Calculated properties

* EuFeO2 (space group P4/mmm): r2SCAN volume per atom 12.9 Å³/atom
* TiBeSi (space group P63/mmc): PBE rigidity modulus 104 GPa, Young's modulus 249 GPa
* monoclinic Co5O8 (space group C2): r²SCAN+U volume per atom 9.9 Å³/atom
* monoclinic CsPb2Br2Cl3 (space group C2/c): PBE net spin moment 0.00 μ_B/atom
* tetragonal Cs4Ba2As2Te (space group I4/mmm): PBE net spin moment 0.00 μ_B/atom
* trigonal PbSnAs2 (space group P3m1): r2SCAN volume per atom 30.0 Å³/atom
* low-temperature red lead: r²SCAN+rVV10 crystallographic density D_x 8.99 g/cc, formation energy with respect to competing phases -12 meV atom⁻¹, atomisation energy per atom 4.16 eV/atom [experiment: Pb3O4 (minium, P42/mbc): density 9.1 g/cm³ (given as specific gravity); Pb3O4 (tetragonal, P42/mbc): cohesive energy 3.3927 eV per atom (0 K)]
* orthorhombic Tl2PtS2 (space group Pbam): r²SCAN+rVV10 B_0 51 GPa
* Fr2MnFeCl6 (space group P-3m1): r²SCAN+U+rVV10 net spin moment 0.00 μ_B/atom
* trigonal CsGeBr2Cl (space group P3m1): HSE06 theoretical minimum direct band gap 1.88 eV
* rhombohedral Sm2Mg3In (space group R-3m): the Hubbard-I limit (on PBEsol, with multiplets scaled to measurement) unoccupied 4f state energy measured from the Fermi energy 0.43 eV, lanthanide valence in the Hubbard-I approximation 3
* orthorhombic La2Co3 (space group Cmce): r2SCAN volume per atom 20.0 Å³/atom [experiment: volume 19.59 Å³/atom (diffraction)]
* triclinic Mn2Cr5O12 (space group P-1): r²SCAN+U volume per atom 9.8 Å³/atom
* rhombohedral Na4HgAs2 (space group R-3m): DD-RSH-CAM with spin-orbit coupling theoretical bandgap energy 1.59 eV
* monoclinic ThTc2Ru2B4 (space group P2/c), spin polarisation off: r2SCAN crystallographic density D_x 9.73 g/cc, atomisation energy per atom 6.71 eV/atom, electronic density of states at the Fermi level N(E_F) 0.531 per eV per atom
* monoclinic ordered KTe0.5Se1.5 (space group Cc): r²SCAN+rVV10 volume per atom 33.8 Å³/atom
* B2O3 (space group Cc): r2SCAN theoretical bandgap energy 6.33 eV [experiment: B2O3 (phase not stated): band gap 9.0 eV]
* O3-sodium cobalt oxide (space group R-3m): r²SCAN+U rigidity modulus 106.8 GPa, Young's modulus 262 GPa
* L10 VRh: PBE formation energy -0.37 eV/atom
* Sr2PtSe (space group Fm-3m): r²SCAN+rVV10 volume per atom 25.6 Å³/atom
* Li2BaCr2O8 (space group R-3): r2SCAN volume per atom 12.4 Å³/atom
* cubic Mn5Co8Ge3 (space group Pm-3m), double counting: fixed, kelvin: 600: PBEsol+DMFT at 600 K with a fixed double counting share of the density of states projected onto magnetic ions at the poorer gap edge in dynamical mean-field theory (0 if there is no gap or a wide band sets it) 0.0 %
* rhombohedral LiPtF6 (space group R-3): HSE06 bandgap calculated with the HSE06 hybrid functional 1.27 eV
* tetragonal Ba2LuO3Br (space group P4/nmm): r2SCAN volume per atom 20.7 Å³/atom